Computed values

Ta3Nb2C5 (Immm), +0.75% biaxial strain in the (010) plane
functional: r2SCAN
atomic volume: 11 Å3/atom

C<sub>6</sub>H<sub>3</sub>F<sub>5</sub>O<sub>3</sub>Se (P-1), at a pressure of 1 GPa
functional: rVV10
atomic volume: 11 Å3/atom

AuF<sub>2</sub> (Cmce)
functional: rVV10
atomic volume: 16 Å3/atom

Pb<sub>2</sub>BaTe<sub>3</sub> (P-3m1)
functional: PBEsol
atomic volume: 36 Å3/atom

ordered Be<sub>2</sub>ZnSe<sub>2.5</sub>Te<sub>0.5</sub> (P3m1)
functional: r2SCAN
atomic volume: 20 Å3/atom

SnAlTa<sub>4</sub> (I422)
functional: r²SCAN+SOC
atomic volume: 18 Å3/atom

Hg4Sn2S3Te3 (P3m1)
functional: r2SCAN
atomic volume: 26 Å3/atom

NiAg<sub>8</sub> (I4/mmm), +1.5% (001) biaxial strain
functional: r²SCAN+rVV10
atomic volume: 16 Å3/atom

C<sub>13</sub>H<sub>10</sub>N<sub>4</sub>O<sub>5</sub> (C2), -1.5% (010) biaxial strain
functional: HSE06+D3
atomic volume: 10 Å3/atom
measured: unstrained C13H10N4O5 (C2): volume 9.89 Å³/atom (120 K, diffraction)

CdSiP<sub>2</sub> (P-4m2)
functional: SevenNet-l3i5 (machine-learned potential)
atomic volume: 22 Å3/atom

ordered SrSn<sub>0.5</sub>Ge<sub>0.5</sub>P<sub>2</sub> (I-4)
functional: WC
atomic volume: 25 Å3/atom

Co<sub>2</sub>B (I4/mcm), AFM, alternating (001) planes
functional: PBEsol
atomic volume: 8 Å3/atom
measured: Co2B (I4/mcm): volume 8.85 Å³/atom (diffraction)

NiCuAl4 (P3m1)
functional: PBEsol
atomic volume: 14 Å3/atom

B<sub>6</sub>As<sub>5</sub>Sb (Pm)
functional: LDA
atomic volume: 14 Å3/atom

Cs3TaSe3Te (#36)
functional: PET-OMat-S (machine-learned potential)
atomic volume: 45 Å3/atom

C<sub>2</sub>H<sub>2</sub>Cl<sub>4</sub> (P2<sub>1</sub>/c)
functional: r²SCAN+rVV10
atomic volume: 17 Å3/atom
measured: volume 18.25 Å³/atom (150 K, diffraction)

CrRu<sub>3</sub>Ta<sub>2</sub>N<sub>6</sub> (C2/m)
functional: r2SCAN
atomic volume: 10 Å3/atom

Nb<sub>3</sub>CrC<sub>2</sub>N<sub>2</sub> (P3m1)
functional: HSE06
atomic volume: 10 Å3/atom

IrBa<sub>3</sub>O<sub>6</sub> (C2/m), +1.2% (010) biaxial strain
functional: MACE-MPA-0 (machine-learned potential)
atomic volume: 18 Å3/atom

Co5B2 (C2/c)
functional: HSE06
remark: doubtful
atomic volume: 10 Å3/atom

Ni<sub>5</sub>Ir<sub>3</sub> (Cmmm)
functional: r2SCAN
atomic volume: 12 Å3/atom

BeNaKGeCl<sub>6</sub> (R3), +2% (0001) biaxial strain
functional: PBEsol
atomic volume: 27 Å3/atom

ordered In<sub>0.5</sub>Ga<sub>0.5</sub>P<sub>0.25</sub>Sb<sub>0.75</sub> (P3m1)
functional: PBEsol
atomic volume: 29 Å3/atom

Lu<sub>6</sub>As<sub>2</sub>Sb<sub>3</sub>Bi (C2/m)
functional: MACE-MPA-0 (machine-learned potential)
atomic volume: 27 Å3/atom